BiSbSe3 in Pmn21, sheet, 2 layers / SG4 / electron affinity 4.37 eV
Ir4Rh in R-3m, (10-11) surface, 7.0 Å film / r2SCAN+SOC / DOS near E_F (about ±0.2 eV) 1.238 states/eV per atom
Si2CGe in Cm, (010) surface, 10.0 Å film / HSE06 / computed band gap 1.08 eV
(001)-oriented tetragonal Zr₂Sn surface in I4/mmm, film 14.3 angstroms in thickness / r2SCAN / nearest-neighbor distance averaged over all atoms 3.021 Å / distance between the top and bottom atomic planes of the slab 12.59 Å / minimum distance between any two atoms 2.988 Å
Ta5Mo2, (001) film, about 14 Å thick ({310} on the underlying cubic axes) / LDA / DOS near E_F (about ±0.2 eV) 0.849 states/eV per atom
(112̄0)-oriented hexagonal Y₂CuAs₂ surface in P6₃/mmc, film 8.1 angstroms in thickness / r2SCAN / nearest-neighbor distance averaged over all atoms 2.642 Å / distance between the top and bottom atomic planes of the slab 6.420 Å / minimum distance between any two atoms 2.321 Å
(101)-oriented tetragonal Li₆S₂Se surface in I4/mmm, film 11.9 angstroms in thickness / vdW-DF / ionization energy 5.15 eV
(100)-oriented orthorhombic BeSiN₂ surface in Pna2₁, film 5.0 angstroms in thickness / HSE06 / computed band gap 4.26 eV
TaMnCo2 in Fm-3m, V substituting for Mn, 1 in 8 / PBEsol+DMFT / long-time d-shell moment in the paramagnet (maximum over sites) 3.590 μB / maximum equal-time d-shell moment 3.744 μB
orthorhombic V₃RuRh₄ in Amm2 / r2SCAN+rVV10 (remark: doubtful: the cells may be in different spin or electronic states, so their differences needn't come from the stated change) / DOS near E_F (about ±0.4 eV) 0.963 states/eV per atom
NbSn in Cmcm, (010) surface, 10.2 Å film / PBEsol / surface energy σ 1.27 J/m2
(010)-oriented monoclinic TiWNi₂Si₂ surface in P2₁/m, film 5.4 angstroms in thickness / r2SCAN / nearest-neighbor distance averaged over all atoms 2.337 Å / distance between the top and bottom atomic planes of the slab 4.035 Å / minimum distance between any two atoms 2.234 Å
Ag2GaAl4 in R-3m, (11-20) surface, 7.5 Å film / HSE06 (remark: doubtful) / DOS near E_F (about ±0.2 eV) 0.246 states/eV per atom
YIr4Ge6 in I-42m / HSE06 (remark: doubtful: it includes the strain energy of another functional's geometry) / formation energy per atom -0.62 eV per atom
rhombohedral SrPbSTe in R3m / PBEsol / average volume per atom 30.4 Å³ per atom
triclinic Y₂Pd₃Pt₃Si in P1 / HSE06 (remark: doubtful: it includes the strain energy of another functional's geometry) / formation energy per atom -1.20 eV per atom
L12 Mn3Sb in Pm-3m, (111) surface, 6.5 Å film / LDA / magnetic moment per atom 2.23 μB per atom
Al6NP4As in Pm, neutral Al vacancy (site 2 of 6), 24-atom cell / r2SCAN / average outward breathing displacement of the defect's nearest neighbours 0.062 Å / largest displacement of a host atom 0.653 Å
cubic BaSi₂, Si-site Ni (NiSi), site fraction 1/16 / PBEsol+DMFT / long-time d-shell moment in the paramagnet (maximum over sites) 0.000 μB / maximum equal-time d-shell moment 0.568 μB
tetragonal Nb₂Pd in P4/nmm, Nb-site Ta (TaNb) (next to 13 Nb and 1 Pd), site fraction 1/16 / r2SCAN+SOC (remark: doubtful: it includes the strain energy of another functional's geometry) / substitution energy E_sub -0.01 eV
monoclinic HfPt₃S₈ in C2/m, two-dimensional structure, 1-layer / HSE06+D3 / ionization energy 6.83 eV
BaAg2Al in P63/mmc / r2SCAN / DOS near E_F (about ±0.2 eV) 0.519 states/eV per atom
lambda-MnO₂ / HSE06 (remark: not the ground state) / computed width of the largest electronic gap close to E_F 3.083 eV / computed ε(lowest unoccupied) − ε(highest occupied) 3.083 eV / maximum atom-resolved spin moment 2.825 μB [lab value: MnO2 (rutile, P42/mnm): ordered moment 2.34 μB (for Mn, neutron scattering); MnO2 (β): band gap 0.26 eV (thermal gap from intrinsic conduction, intrinsic conductivity vs temperature)]
orthorhombic YScAl₂O₆ in Pmn2₁ / SevenNet-0 (machine-learned potential) / G_H 103.2 GPa / Young's modulus (Voigt–Reuss–Hill average) 263.8 GPa / maximum zone-centre vibrational frequency of the computational cell 707.0 cm-1 / enthalpy of mixing ΔH_mix from the Pnma end members ScAlO₃ and YAlO₃ 10.08 meV atom⁻¹ / ν (Hill average) 0.278 / polycrystalline longitudinal elastic wave velocity v_l 8.456 km/s
RhTe6I3 in R-3c / HSE06 / computed width of the largest electronic gap close to E_F 1.523 eV / computed ε(lowest unoccupied) − ε(highest occupied) 1.523 eV
4Hb-TaSe₂ in P6₃/mmc, Ta-site Na (NaTa) (site 2 of 2), Na doping level: 25% / r2SCAN+rVV10 / DOS near E_F (about ±0.4 eV) 0.562 states/eV per atom
scheelite-type CsTcO4 in I41/a, (001) surface, 3.5 Å film / PBEsol / ionization energy 7.45 eV
tetragonal Hf₃Ti₃C₂N₄ in P4mm, N-site Se (SeN) (site 3 of 4), site fraction 1/16 / HSE12s / DOS near E_F (about ±0.4 eV) 0.191 states/eV per atom
tetragonal MgIn₂ in I4/mmm, neutral In vacancy (VIn), supercell of 27 atoms / LDA / DOS near E_F (about ±0.4 eV) 0.420 states/eV per atom
rhombohedral Ca₂Mg₄Zn in R3̄m / vdW-DF2 / average volume per atom 26.2 Å³ per atom
MnPt3O8, neutral Pt vacancy in a sheet, 36-atom cell / HSE06 (remark: not the ground state; doubtful: the run may have ended in a false, metastable or unconverged electronic or spin state) / computed width of the largest electronic gap close to E_F 0.810 eV / computed ε(lowest unoccupied) − ε(highest occupied) 0.810 eV / net μ_spin per cell 7 μB
cubic Cd₄STe₃ in P4̄3m / PET-OMat-S (machine-learned potential) / average volume per atom 33.6 Å³ per atom